Computed values

DFT-r2SCAN predicts that Mo₂WNb (#71) has a bulk modulus of 258 GPa. r2SCAN+rVV10 predicts that TlTbSe2 (R-3m) has a bulk modulus of 46 GPa. DFT-r2SCAN predicts that Sn₂Y₂La₂O (#139) has a bulk modulus of 70 GPa. DFT-r2SCAN gives MoTa₅ (#123) a bulk modulus of 213 GPa. DFT-r2SCAN predicts that Sn₃Zn₂O₈ (#12) has a bulk modulus of 138 GPa. r2SCAN+U gives O3-CrKO₂ a bulk modulus of 129 GPa. DFT-r2SCAN gives ZrHf₅C₄ (#12) a bulk modulus of 178 GPa. DFT-r2SCAN gives PbKB₅O₉ (#14) a bulk modulus of 30 GPa. DFT-r2SCAN predicts that Al₃Pd₇ (#12) has a bulk modulus of 175 GPa. DFT-r2SCAN gives fcc TbH₃ a bulk modulus of 102 GPa. In experiments on TbH3 (P-3c1), the bulk modulus is 81 GPa (compression without pressure medium). r2SCAN+rVV10 predicts that GaMgAg₂Se₄ (#82) has a bulk modulus of 56 GPa. DFT-r2SCAN gives Ir₂LaSi (#141) a bulk modulus of 170 GPa. DFT-r2SCAN predicts that orthorhombic FeTe₂ has a bulk modulus of 97 GPa. DFT-r2SCAN predicts that Ca4ScZn5 (P4/mmm) has a bulk modulus of 43 GPa. DFT-r2SCAN gives PtRh₄V (#65) a bulk modulus of 276 GPa. DFT-r2SCAN gives Al₂Pd₄ZrLa (#187) a bulk modulus of 116 GPa. DFT-r2SCAN predicts that Ir₂P (#225) has a bulk modulus of 303 GPa. When it is measured, the bulk modulus is 306 GPa (cubic anti-fluorite (CaF2-type), 300 K, synchrotron powder XRD in diamond anvil cell). DFT-r2SCAN predicts that Y₄Se₇ (#111) has a bulk modulus of 76 GPa. DFT-r2SCAN predicts that AlCuScY (#216) has a bulk modulus of 77 GPa. DFT-r2SCAN gives In₃PdLa₂CaGe₂ (#38) a bulk modulus of 67 GPa. DFT-r2SCAN gives Au₄Ba₂Ge₃Sb (#115) a bulk modulus of 72 GPa. DFT-r2SCAN predicts that Mg₂CaAs₂ (#164) has a bulk modulus of 55 GPa. DFT-r2SCAN gives FeNiGa2 (P4/mmm) a bulk modulus of 150 GPa. DFT-r2SCAN predicts that LiMoO₆As (#33) has a bulk modulus of 75 GPa. DFT-r2SCAN gives Pd₂O₃ (#12) a bulk modulus of 182 GPa. DFT-r2SCAN gives Mg₂CaBa (#123) a bulk modulus of 20 GPa. DFT-r2SCAN gives Zn₆Mn₂Ge (#12) a bulk modulus of 87 GPa. DFT-r2SCAN predicts that Ni₂ScB (#180) has a bulk modulus of 169 GPa. DFT-r2SCAN predicts that Mn (#63) has a bulk modulus of 71 GPa. When Mn (I-43m) is measured, the bulk modulus is 119 GPa (298 K). DFT-r2SCAN gives CaCsP₃O₉ (#62) a bulk modulus of 36 GPa. r2SCAN+U gives IrScFeO₆ (#163) a bulk modulus of 179 GPa. DFT-r2SCAN predicts that Mg₂La (#194) has a bulk modulus of 36 GPa.